Calculated properties

With DFT (LDA), we obtain for TaS2 [R-3m] a mean atomic volume of 18.4 Å3/atom. In the lab, TaS2 (Fmm2) shows a volume of 35.06 Å³/atom (diffraction).
With DFT (r2SCAN), we obtain for MoSeTe [P-3m1] (remark: doubtful: it includes the strain energy of another functional's geometry) a ΔHf of -0.51 eV/atom.